1. ZnZrN2 (I-42d): PET-OMat-S (machine-learned potential) volume 14.0 Å^3/atom
2. moissanite-6H (carborundum): PBEsol+D3(BJ) volume 10.2 Å^3/atom [experimental value: volume 10.36 Å³/atom (6-layer polytype, diffraction)]
3. trigonal SrBa2As2 (P-3m1), biaxial ε∥ = -1.5%, (0001) plane: r²SCAN volume 36.3 Å^3/atom
4. tetragonal Au2Nb2Sr (I4/mmm): r²SCAN volume 22.1 Å^3/atom
5. rhombohedral Al2In (R-3m): HSE volume 23.3 Å^3/atom
6. rhombohedral TiP2S6 (R3): DFT-LDA volume 20.6 Å^3/atom [experimental value: TiP2S6 (Fdd2): volume 24.13 Å³/atom (diffraction)]
7. C54 titanium disilicide, uniaxial strain ε = +1.2% along [001]: r²SCAN+rVV10 volume 14.0 Å^3/atom [experimental value: unstrained TiSi2 (Fddd): volume 14.14 Å³/atom (diffraction)]
8. orthorhombic Al3PAs2 (Imm2), biaxial ε∥ = -3%, (001) plane: r²SCAN volume 21.3 Å^3/atom